Computed values

Cs$_3$OBr [#194] was studied in r2SCAN+rVV10, where its volume per atom equals 36.0 Å^3/atom.

Within DFT (r2SCAN), Hf$_3$CoCu$_2$Al$_3$ [#189] is found to have a volume per atom of 15.8 Å^3/atom.

Within DFT (r2SCAN), Y$_2$Co$_2$Zn [#71] is found to have a volume per atom of 18.6 Å^3/atom.

Within DFT (r2SCAN), tungstic oxide [#167] is found to have a volume per atom of 13.1 Å^3/atom. In experiments on WO3 (P21/c), the volume is 13.22 Å³/atom (diffraction).

Within r2SCAN+rVV10, rubidium lead trifluoride [#33] is found to have a volume per atom of 20.3 Å^3/atom.

manganese aluminium boride MAB phase was studied in DFT-PBE, where its volume per atom equals 9.1 Å^3/atom. As measured, it has a volume of 9.35 Å³/atom (diffraction).

Within optB86b-vdW, 2H-lead diiodide is found to have a volume per atom of 42.2 Å^3/atom. Experimentally, it has a volume of 41.79 Å³/atom (diffraction).

Mg$_2$SnS$_4$ [#82] was studied in r2SCAN+rVV10, where its volume per atom equals 24.2 Å^3/atom.

lithium aluminum disulfide [#19] was studied in DFT (r2SCAN), where its volume per atom equals 20.4 Å^3/atom.

Within DFT-PBE, lead(IV) oxide [#139] is found to have a volume per atom of 16.0 Å^3/atom. In the lab, PbO2 (P42/mnm) shows a volume of 13.88 Å³/atom (diffraction).

Within DFT-PBE, RbAu$_4$In$_6$ [#187] is found to have a volume per atom of 24.7 Å^3/atom. Experiment gives it a volume of 23.05 Å³/atom (293 K, diffraction).

Within DFT (r2SCAN), AgPbO$_3$ [#204] is found to have a volume per atom of 13.5 Å^3/atom.

Within r2SCAN+rVV10, Rb$_2$CrI$_4$ [#64] is found to have a volume per atom of 41.3 Å^3/atom.

RbMnFeS$_3$ [#15] was studied in r2SCAN+rVV10, where its volume per atom equals 23.9 Å^3/atom.

KFeGeO$_4$ [#173] was studied in DFT (r2SCAN), where its volume per atom equals 16.4 Å^3/atom.

Within DFT (r2SCAN), CsK$_2$Cd$_3$P$_3$ [#193] is found to have a volume per atom of 29.8 Å^3/atom.